Sb2Te5 in C2/m by rev-vdW-DF2 → volume 35.3 Å³ per atom
NaLi2N9 in C2/m by r2SCAN+D3(BJ) → mean electron effective mass 1.34 electron masses
In3Ga2PAs4 in Imm2 by PET-OMat-S (machine-learned potential) → elastic Debye temperature 270.5 K
Ag2AlAsS4 in P1 by DFT (r2SCAN) → mean electron effective mass 0.53 electron masses
FeNi3Al4 in P4/mmm, +2.4% biaxial strain parallel to (100) by DFT-PBEsol (remark: without LO-TO splitting) → highest zone-center phonon frequency 345 cm⁻¹
BaZnPH in P3m1 by hybrid DFT (HSE06) → volume 19.5 Å³ per atom
PdAuNiSn in P3m1 by DFT (r2SCAN) → resistivity from phonons at 300 K (in the basal plane) 14.08 μΩ cm, resistivity from phonons at 300 K (along c) 19.26 μΩ cm, electron-phonon coupling constant λ 0.349, electrons' mean free path at 300 K 8.906 nm
Au3NbSe2Te2 in Cmm2 by SevenNet-0 (machine-learned potential) → formation energy -0.35 eV per atom
PdSe2F in C222_1 by DFT (r2SCAN) → lattice constant a 6.556 Å, lattice constant b 7.825 Å, lattice constant c 5.947 Å, density 6.169 g/cm³, mean distance to the nearest neighbour 2.230 Å, shortest distance from Se to its first shell of neighbours 2.264 Å
TiIrCo4 in F-43m by DFT-PBEsol → lowest optical phonon at the zone centre (negative if imaginary) 107.4 cm⁻¹
AlB2-type titanium diboride, uniaxial [11-20] strain of -0.75% by hybrid DFT (HSE06) → density of states within about 0.2 eV of the Fermi level 0.100 states/eV per atom, energy relative to the unstrained cell 1.011 meV/atom, uniaxial stress, positive in tension -5.140 GPa
ScIn3Ga2N6 in P3m1 by DFT-PBEsol (remark: doubtful) → static dielectric constant 13.0
La4Se3SCl4 in Pm, -1.2% biaxial strain parallel to (001) by DFT (r2SCAN) → volume 24.8 Å³ per atom
zinc germanate (Zn2GeO4) in Pbam by PET-MAD-S 1.6+D3(BJ) (machine-learned potential) → volume 9.7 Å³ per atom [expt.: Zn2GeO4 (R-3): volume 13.41 Å³/atom (diffraction)]
GeSi9 in R3m by DFT (LDA) → mean electron effective mass 0.26 electron masses
germania (GeO2) in Fddd by PET-OMAD-S (machine-learned potential) → volume 10.5 Å³ per atom [expt.: GeO2 (P42/mnm): volume 9.26 Å³/atom (diffraction)]
FeCr2SnO6 in R3 by DFT-PBEsol → formation energy -1.62 eV per atom
Na2TlBiI6 in R3 by DFT (r2SCAN) → mean electronic relative permittivity 4.595, long-wavelength refractive index (mean over directions) 2.144
Au4Cu in I4/mmm by EAM (force field) → shear modulus (Hill average) 31.95 GPa, Young's modulus (Hill average) 89.67 GPa, Poisson's ratio (Hill average) 0.403, longitudinal speed of sound in a polycrystal 3.333 km/s, transverse speed of sound in a polycrystal 1.343 km/s, elastic Debye temperature 179.9 K
LaPt5Al2 in I4/mmm by DFT (r2SCAN) → lowest optical phonon at the zone centre (negative if imaginary) 59.64 cm⁻¹
ZnHfO3 in R-3 by DFT (LDA) → mean electron effective mass 0.40 electron masses
NaLi3Sr2Te4 in Cm by HLE17 (remark: doubtful) → mean electron effective mass 0.81 electron masses
lithium zirconium chloride (Li2ZrCl6) in R-3 by rev-vdW-DF2 → bulk modulus 19 GPa
ReMoB2 in Amm2 by DFT-PBEsol → transverse speed of sound in a polycrystal 3.654 km/s, elastic Debye temperature 563.1 K